First-principles data

When CrPCl [P-6m2] (at a pressure of 6 GPa) is calculated with r²SCAN+rVV10, the calculated energy band gap is 0.0 eV. We ran GW (G0W0@PBE) on ordered Na0.5Li0.5Br [P4/mmm] and found that its calculated energy band gap is 6.9 eV. Experiment gives Te (P3121) a band gap of 0.33 eV. When trigonal tellurium [P3121] is calculated with HSE06@PBE, the calculated energy band gap is 0.6 eV. We ran PW91 on MgReSbBi [I4/mmm] (with the lattice vectors of LiReSbBi) and found that its calculated energy band gap is 0.0 eV. When In2AlP2Sb [Imm2] ((100) in-plane biaxial strain of +1.5%) is calculated with HSE06@PBE, the calculated energy band gap is 0.7 eV. When ordered In0.5Ga0.5Te [P-6m2] is calculated with HSE06@PBE, the calculated energy band gap is 0.7 eV. When Cd2ZnS3 [I-4m2] is calculated with HSE06@PBE, the calculated energy band gap is 2.2 eV. Experiment gives unstrained SiC (2H, P63mc) a band gap of 3.3 eV (298 K, indirect, approximate). We ran GW (G0W0@LDA) on wurtzite silicon carbide ((0001) in-plane biaxial strain of +0.5%) and found that its calculated energy band gap is 3.3 eV. When InGa2Al2As5 [I-4m2] is calculated with PBE, the calculated energy band gap is 0.7 eV. Measurements on unstrained AlAs (F-43m) find a band gap of 2.16 eV. We ran HSE06@PBE on aluminum arsenide (AlAs) ((001) in-plane biaxial strain of -2%) and found that its calculated energy band gap is 2.0 eV. When a sheet of GeSSe (in-plane ε_xx = ε_yy = -3%) is calculated with LDA, the calculated energy band gap is 0.0 eV. When ScInAlN3 [I4mm] is calculated with GW (G0W0@PBEsol), the calculated energy band gap is 2.0 eV.